PbRu2S6 (lead ruthenium sulfide) (P-31m), pressurized to 6 GPa by LDA → volume 17.0 Å³ per atom
BeCuGaSe3 (beryllium copper gallium selenide) (Cc) by MACE-MPA-0+D3(BJ) (machine-learned potential) → volume 20.0 Å³ per atom
CsLiO8BrCl (R3m) by MACE-MPA-0+D3(BJ) (machine-learned potential) → volume 17.1 Å³ per atom
Ti4MoAl3 (P4/mmm) by PET-OMat-S (machine-learned potential) → volume 16.2 Å³ per atom
Mg-Ta-Ag compound MgTaAg6 (P4/mmm) by HSE → volume 17.8 Å³ per atom
ZnTl2CdF6 (zinc thallium cadmium fluoride) (P4/mmm), pressurized to 3 GPa by vdW-DF-cx → volume 15.1 Å³ per atom
Ca2GeO4 (I4/mmm), at 16 GPa by r²SCAN → volume 10.8 Å³ per atom [expt.: Ca2GeO4 (Pnma) at ambient pressure: volume = 14.46 Å³/atom (295 K, diffraction)]
WGe2 (tungsten germanide) (I4/mmm), +2.4% isotropic strain within the (001) plane by GGA-PBEsol → volume 15.5 Å³ per atom
TaNb3AsP3 (Cm) by PET-OMat-S (machine-learned potential) → volume 16.5 Å³ per atom
RaSrCaFeO6 (F-43m) by OFR2 → volume 13.6 Å³ per atom
HfSeTe (C2) by r2SCAN+D3(BJ) → volume 29.0 Å³ per atom
Fe2AlB2 MAB phase, +2.4% isotropic strain within the (001) plane by CHGNet 0.3.0 (machine-learned potential) → volume 9.3 Å³ per atom [expt.: unstrained Fe2AlB2 (Cmmm): volume = 9.28 Å³/atom (diffraction)]
Ti-Pd-Ni-Al compound TiPdNiAl (P-6m2), -1% isotropic strain within the (10-10) plane by r²SCAN → volume 14.3 Å³ per atom
Ni-Ag compound NiAg6 (R-3m) by EAM (force field) → volume 16.8 Å³ per atom
Mn3B2 (manganese boride) (P4/mbm), pressurized to 6 GPa by GGA-PBEsol → volume 8.3 Å³ per atom
CsI3 (cesium iodide) (R-3m) by PET-OMat-S (machine-learned potential) → volume 77.0 Å³ per atom [expt.: CsI3 (Pnma): volume = 47.45 Å³/atom (diffraction)]